Simulation summary

We ran HSE on V4Co5P5 (I-4) and found that its calculated minimum direct energy gap is 1.795 eV.
When Ga2Al4P3Sb3 (P-4m2) (-3.6% biaxial strain in (001), no Poisson relaxation) is calculated with PBEsol+D3, the calculated minimum direct energy gap is 0.474 eV.
When tetragonal SrHfO3 (+0.75% uniaxial strain parallel to [110]) is calculated with GGA-PBEsol, the calculated minimum direct energy gap is 4.106 eV. In the lab, SrHfO3 (Pnma) shows a band gap of 6.1 eV (film, spectroscopic ellipsometry).
We ran r2SCAN+rVV10 on PdSiSe3 (C2/m) (+2% uniaxial strain parallel to [100]) and found that its calculated minimum direct energy gap is 1.440 eV.